DFT results

1. Y6UO12 (R-3, No. 148): HSE computed least direct gap 3.80 eV
2. KLaW2O8 (C2/m): HSE computed least direct gap 5.26 eV
3. BaZnGaF7 (P2_1/c, No. 14): HSE computed least direct gap 7.42 eV
4. K2Ti4O9 (C2/m, No. 12): HSE computed least direct gap 4.98 eV, density 3.43 g/cm³, energy above competing phases -1 meV/atom [measured: band gap 3.54 eV (optical absorption edge)]
5. Ba4Hf3S10 (I4/mmm, No. 139): HSE computed least direct gap 1.80 eV
6. Mo2SeS3 (P6_3/mmc, No. 194): r2SCAN+rVV10 computed least direct gap 1.53 eV
7. SrAl2Se4 (Cccm, No. 66): HSE computed least direct gap 4.07 eV, computed band gap with spin-orbit coupling 3.99 eV
8. CuBS2 (I-42d): HSE computed least direct gap 2.74 eV, density 4.06 g/cm³, energy above competing phases -47 meV/atom [measured: optical gap 3.61 eV (at an unstated temperature, by diffuse reflectance, on a powder)]
9. KNa3Al4S6 (C2/m, No. 12): HSE computed least direct gap 3.30 eV
10. MgCd2O3 (Cmc21): HSE computed least direct gap 2.28 eV, computed band gap with spin-orbit coupling 2.27 eV
11. AgCd2AlS4 (I-42m, No. 121): HSE computed least direct gap 2.49 eV, computed band gap with spin-orbit coupling 2.46 eV, density 4.32 g/cm³, energy above competing phases 0 meV/atom
12. alpha′-Ga2S3 (Cc, No. 9): HSE computed least direct gap 2.96 eV [measured: band gap 3.05 eV (monoclinic, single crystal, 300 K, thermoreflectance)]
13. NaTlO2 (R-3m, No. 166): HSE computed least direct gap 1.88 eV
14. NaPF6 (Fm-3m): HSE computed least direct gap 9.92 eV
15. wolframite-type MnWO4: HSE computed least direct gap 3.14 eV, computed band gap with spin-orbit coupling 3.04 eV
16. zinc-blende CdTe (F-43m): HSE computed least direct gap 1.56 eV [measured: band gap 1.5 eV (bulk)]